DFT results

| compound | space group | system | method | V/N [Å³ per atom] | measured |
|---|---|---|---|---|---|
| Sc2TiSiO7 | Cm | - | PBEsol | 12.2 | - |
| BaAgAs | P63/mmc | +1.5% uniaxial strain along [0001] | PBE | 28.8 | unstrained BaAgAs (P63/mmc): volume 27.32 Å³/atom (diffraction) |
| orthorhombic SnGeO4 | Pmn21 | +2% biaxial strain in the (010) plane | PBE | 11.3 | - |
| SC16 gallium(III) arsenide | Pa-3 | at 3 GPa | r²SCAN | 20.3 | GaAs (F-43m) at ambient pressure: volume 22.59 Å³/atom (diffraction) |